Calculated properties

Formula, Space group, Theory, Volume [Å³ per atom], experiment
Pt-Al compound Pt8Al, I4/mmm, r²SCAN, 15.0, -
wolframite-type VInO4, P2/c, r²SCAN, 11.0, VInO4 (Cmcm): volume = 13.53 Å³/atom (diffraction)
KTaB2O6, Pmn21, r²SCAN, 13.5, -
rock-salt MnN, -, r²SCAN, 9.2, -
SnAl23B8N32, P1, r²SCAN, 9.8, -
Ti8Ga5C4 (titanium gallium carbide), P-6m2, r²SCAN, 14.0, -
CdOHF, P-3m1, HSE06+D3, 11.6, -
spinel Rh2CuS4, Fd-3m, r²SCAN, 16.8, volume = 16.76 Å³/atom (diffraction)
Hf-Ti-Os-Pd compound Hf2TiOs2Pd2, I4/mmm, r²SCAN, 16.2, -
Ta-W-Au compound Ta2WAu, P4/nmm, r²SCAN, 17.2, -
Ru2Ir3B3 (ruthenium iridium boride), P-6m2, r²SCAN, 11.3, -
ordered CsTa0.5Nb0.5N2, I-4, r²SCAN, 21.2, -
Bi4O7 (bismuth oxide), P-1, HSE06, 15.7, volume = 15.47 Å³/atom (diffraction)
PtSbI, P42/mmc, r2SCAN+rVV10, 29.6, -
VMoC (vanadium molybdenum carbide), Pna21, PBEsol, 11.4, -
Y-Mg-Ni compound Y2Mg2Ni, I4/mmm, LDA, 21.9, -
HgMoTe2 (mercury molybdenum telluride), P-6m2, r2SCAN+rVV10, 26.7, -
Al2GeS4, P31m, HSE06+D3, 20.8, -
LiMg5Ti12O30 (lithium magnesium titanium oxide), Amm2, r²SCAN, 11.3, -
FeB2, Cmcm, r²SCAN, 7.0, FeB2 (P6/mmm): volume = 8.12 Å³/atom (diffraction)
Sc4Sb3Te, Cmmm, r2SCAN+rVV10, 25.1, -
Zn16Ti15WO48 (zinc titanium tungsten oxide), R3, r2SCANh, 10.3, -
Y6Sr4Si6O25, P-6, r²SCAN, 13.3, -
GaB6 (gallium boride), C2/m, r²SCAN, 8.9, -
Th2C (thorium carbide), R-3m, r2SCAN+D4, 24.6, -
Zn15MnGe16As24P8, P1, HSEsol, 21.6, -
CsFe6Co14As6, P-3m1, r²SCAN, 14.0, -
Mg2S2Cl3, P-1, r²SCAN, 25.6, -
MgTe (magnesium telluride), P3m1, r2SCAN+rVV10, 34.5, MgTe (P63mc): volume = 32.42 Å³/atom (diffraction)
BaBi4Te4 (barium bismuth telluride), P-3m1, r2SCAN+rVV10, 36.7, -
LaGdUO6 (lanthanum gadolinium uranium oxide), Imm2, r²SCAN, 13.5, -
La3BiTe3 (lanthanum bismuth telluride), R3c, r2SCAN+rVV10, 32.7, -